Simulation summary

Task: estimate the PBE result for CuPt-ordered Ga2AsSb.
Answer: density of states N(E) averaged over approximately EF ± 0.2 eV 0.032 states/eV per atom

Task: estimate the PBE0 result for Pb2SeTe (space group P3m1).
Answer: computed band gap 2.2 eV
In the lab, PbSe0.5Te0.5 (alloy, Fm-3m) shows a band gap of 0.3 eV (300 K, optical gap).

Task: estimate the PBEsol result for gamma′-Pt3Al (+0.8% equibiaxial strain in (001)).
Answer: density of states N(E) averaged over approximately EF ± 0.2 eV 0.680 states/eV per atom, ⟨vF⟩ 3.821 10⁵ m/s, strain energy Es 1.922 meV per atom and average in-plane stress (σxx + σyy)/2 (tensile > 0) 2.600 GPa

Q: What does PBEsol give for Ga2AlAs3 (space group P3m1) (on the lattice of Ga2AlP3)?
A: The lowest zone-centre optic mode frequency (negative when imaginary) is 41.92 1/cm, the average ε∞ is 10.95 and the zero-frequency electronic refractive index (directional average) is 3.308.

Task: estimate the PBE result for anatase HfO2.
Answer: crystallographic density Dx 8.135 g/cc, average nearest-neighbour interatomic distance 2.075 Å, a 4.022 Å, c lattice constant 10.62 Å and average distance from the Hf site to its 6 nearest neighbors 2.098 Å
When HfO2 (phase not stated) is measured, the density is 10.2 g/cm³.

Q: What does PBE give for GeSiN2O (space group Cm) (-1% uniaxial deformation along [100]) (remark: doubtful)?
A: The harmonic average of the effective mass of holes over crystal directions is 3.040 m_e.

Q: What does PBE give for K6ZnS4 (space group P63mc) (-0.75% uniaxial strain along [11-20])?
A: The electron band mass is 0.35 m_e.

Q: What does r2SCAN give for Ti2ZrNbGe2Si6 (space group C222) (-0.8% equibiaxial strain in (010))?
A: The density of states N(E) averaged over approximately EF ± 0.4 eV is 0.281 states/eV per atom, the strain energy Es is 1.832 meV per atom and the average in-plane stress (σxx + σyy)/2 (tensile > 0) is -2.400 GPa.

Task: estimate the LDA result for TiReFeCo (space group P4mm).
Answer: mean atomic volume 12 Å³ per atom

Task: estimate the r2SCAN result for an isolated sheet of NbSSe (isotropic in-plane strain of +0.75%).
Answer: density of states N(E) averaged over approximately EF ± 0.2 eV 0.947 states/eV per atom, strain energy Es 1.488 meV per atom and average in-plane stress σ2D (+ tensile, − compressive) 1.015 N/m

Q: What does PBE give for ScYO3 (space group P3m1)?
A: The mean atomic volume is 13 Å³ per atom.

Task: estimate the PBE result for MnPtGe (space group P63/mmc) (FM ordering).
Answer: a 4.334 Å, c lattice constant 5.614 Å, crystallographic density Dx 11.73 g/cc and average nearest-neighbour interatomic distance 2.604 Å

Q: What does PBEsol give for Pt2Bi3 (space group P63/mmc)?
A: The E_form is -0.2 eV per atom.

Q: What does r2SCAN give for Ru4GeSi3 (space group R3) (-1.5% uniaxial deformation along [0001])?
A: The strain energy Es is 3.318 meV per atom and the uniaxial stress σ (positive in tension) is -5.279 GPa.

Task: estimate the LDA result for MgGeN2 (space group R-3m).
Answer: harmonic average of the effective mass of holes over crystal directions 0.702 m_e

Q: What does vdW-DF give for RbK2Mn2F7 (space group I4/mmm) (+0.5% equibiaxial strain in (001)) (remark: not the ground state)?
A: The electron band mass is 3.03 m_e.

Q: What does PBEsol give for In3B5N8 (space group Pmm2) (remark: doubtful: it includes the strain energy of another functional's geometry)?
A: The E_form is -0.2 eV per atom.

Task: estimate the PBE0@PBE result for YGaAl2N4 (space group P-42m).
Answer: computed band gap 3.7 eV

Q: What does LDA give for wurtzite InAs (space group P63mc) (+2.4% biaxial strain in the (11-20) plane)?
A: The perpendicular strain ε⊥ along the (11-20) normal is -1.708 %.

Task: estimate the SevenNet-0+D3(BJ) (machine-learned potential) result for cubic perovskite YAlO3 (space group Pm-3m).
Answer: Voigt–Reuss–Hill shear modulus 115.0 GPa, Young's modulus (Voigt–Reuss–Hill average) 290.6 GPa, c11 369.1 GPa, c12 121.9 GPa and c44 109.7 GPa

Task: estimate the PBEsol result for PdNiAuZn (space group F-43m).
Answer: E_form -0.2 eV per atom

Task: estimate the WC result for KBaTi2O6 (space group P4/mmm) (+1.6% biaxial strain in the (001) plane).
Answer: density of states N(E) averaged over approximately EF ± 0.2 eV 0.484 states/eV per atom

Task: estimate the HSE06 result for SnSiC2 (space group P63mc).
Answer: computed band gap 1.9 eV

Q: What does PBE give for Mg4GeSiO8 (space group C2/m) (keeping the Mg4SnSiO8 lattice)?
A: The electron band mass is 0.33 m_e.